DFT results

Q: What does r2SCAN give for PbCd2SeTe2 (P3m1) (at 0.5 GPa)?
A: The harmonic average of the effective mass of holes over crystal directions is 0.362 m₀.

Q: What does PBEsol give for MnRu<sub>2</sub>Zn intermetallic (Fm-3m, No. 225) (remark: not the ground state)?
A: The computed band gap is 0.0 eV.

Q: What does PBEsol give for yttrium cobalt boride (YCo<sub>2</sub>B<sub>2</sub>) (Fddd, No. 70)?
A: The computed band gap is 0.0 eV.

Q: What does LDA give for KAsSeTe (R3m)?
A: The volume per atom is 28 Å^3/atom.

Q: What does LDA give for N (P63/mmc)?
A: The volume per atom is 18 Å^3/atom.

Q: What does r2SCAN give for FePd<sub>4</sub>Ni<sub>4</sub> intermetallic (I4/mmm, No. 139)?
A: The total magnetic moment per atom is 0.8 Bohr magnetons per atom.

Task: estimate the r2SCAN+rVV10 result for calcium tin chloride (CaSnCl<sub>4</sub>) (C2/m, No. 12).
Answer: lattice parameter along the a axis 13.42 Å, cell parameter along the b axis 4.131 Å, c-axis length 7.263 Å, calculated density 2.925 g/cm^3, nearest-neighbor distance averaged over all atoms 2.760 Å and lattice angle β of the conventional cell 122.1 °

Q: What does PBEsol give for niobium cobalt silicide (NbCo<sub>3</sub>Si<sub>5</sub>) (I-4m2, No. 119)?
A: The electronic density of states near the Fermi level (within about 0.2 eV) is 0.325 states/eV per atom, the shear modulus (VRH average) is 85.51 GPa, the polycrystalline Young's modulus (Hill) is 223.5 GPa, the elastic stiffness coefficient c<sub>11</sub> is 319.7 GPa, the elastic stiffness coefficient c<sub>12</sub> is 116.7 GPa and the elastic stiffness coefficient c<sub>13</sub> is 143.9 GPa.

Task: estimate the rVV10 result for C<sub>16</sub>H<sub>22</sub>N<sub>2</sub>O<sub>4</sub>S (P1, No. 1) (at 2 GPa).
Answer: volume per atom 8 Å^3/atom
When C16H22N2O4S (P1) at ambient pressure is measured, the volume is 9.77 Å³/atom (173 K, diffraction).

Q: What does rVV10 give for VSn4Te10 (P-3m1)?
A: The total magnetic moment per atom is 0.1 Bohr magnetons per atom.

Task: estimate the PET-OMAD-S (machine-learned potential) result for Cu12InSn2 (I4/m) (remark: without LO-TO splitting).
Answer: maximum zone-center phonon frequency (no LO-TO splitting) 202 cm⁻¹

Task: estimate the r2SCANh result for Cd<sub>6</sub>SSe<sub>2</sub>Te<sub>3</sub> (Pmm2, No. 25).
Answer: computed band gap 1.5 eV

Q: What does PBEsol+U give for lanthanum manganese aluminum oxide (La<sub>2</sub>MnAlO<sub>6</sub>) (R-3, No. 148)?
A: The electronic density of states near the Fermi level (within about 0.2 eV) is 0.283 states/eV per atom, the degree of spin polarisation around E<sub>F</sub> is 100 % and the maximum site-projected spin moment is 3.973 μ_B.

Q: What does r2SCAN give for magnesium lanthanum lutetium oxide (Mg<sub>2</sub>La<sub>3</sub>LuO<sub>8</sub>) (Amm2, No. 38)?
A: The computed E<sub>g</sub>^dir is 3.224 eV.

Q: What does r2SCAN give for CsCuSe (P63/mmc) (on the lattice of TlCuSe)?
A: The bulk modulus is 77 GPa.

Task: estimate the vdW-DF-cx result for HfAu<sub>4</sub>Hg intermetallic (C2/m, No. 12) (remark: doubtful: it includes the strain energy of another functional's geometry).
Answer: formation energy per atom -0.3 eV/atom

Q: What does HSE06 give for RuIn<sub>3</sub> intermetallic (P4<sub>2</sub>/mnm, No. 136)?
A: The computed E<sub>g</sub>^dir is 1.111 eV and the harmonic average of the effective mass of holes over crystal directions is 0.304 m₀.

Task: estimate the PBEsol result for lithium titanium tin oxide (Li<sub>8</sub>TiSnO<sub>8</sub>) (Amm2, No. 38) (remark: doubtful).
Answer: harmonic average of the effective mass of holes over crystal directions 2.128 m₀

Q: What does r2SCAN+SOC give for Cu<sub>8</sub>AgAu intermetallic (P2/m, No. 10)?
A: The formation energy per atom is 0.1 eV/atom.

Task: estimate the r2SCAN result for NiAs-type PtSn ((11-20)-plane biaxial strain: +2.25%, cell clamped out of plane).
Answer: nearest-neighbor distance averaged over all atoms 2.793 Å, d<sub>min</sub>(Sn–first shell) 2.793 Å and distance from tin to the furthest atom in its first coordination sphere 2.798 Å

Q: What does rSCAN give for niobium molybdenum tungsten selenide (Nb<sub>2</sub>MoWSe<sub>8</sub>) (Pm, No. 6)?
A: The computed band gap is 0.0 eV.

Task: estimate the rVV10 result for C<sub>4</sub>H<sub>6</sub>AuF<sub>6</sub>N<sub>2</sub>P (Pa-3, No. 205) (uniaxial strain ε = +1% along [110]).
Answer: electron effective mass m* 1.81 m₀

Q: What does PBEsol give for Cl<sub>2</sub>Po (P4/mmm, No. 123) (initial space group P4/mmm)?
A: The electronic density of states near the Fermi level (within about 0.2 eV) is 0.493 states/eV per atom, the average electron speed at the Fermi level is 8.348 10⁵ m/s, the elastic stiffness coefficient c<sub>11</sub> is 98.57 GPa, the elastic stiffness coefficient c<sub>12</sub> is 13.57 GPa, the elastic stiffness coefficient c<sub>13</sub> is 33.54 GPa and the elastic stiffness coefficient c<sub>33</sub> is 99.74 GPa.

Task: estimate the PBEsol result for strontium rhodium platinum silicide (Sr<sub>2</sub>RhPt<sub>3</sub>Si<sub>4</sub>) (P-4m2, No. 115).
Answer: elastic stiffness coefficient c<sub>33</sub> 194.9 GPa, elastic stiffness coefficient c<sub>44</sub> 73.53 GPa, Poisson's ratio (Voigt–Reuss–Hill average) 0.325, longitudinal acoustic velocity (polycrystalline average) 4.669 km s⁻¹, transverse sound velocity v<sub>t</sub> of the polycrystalline aggregate 2.377 km s⁻¹ and Debye temperature (elastic) 304.5 K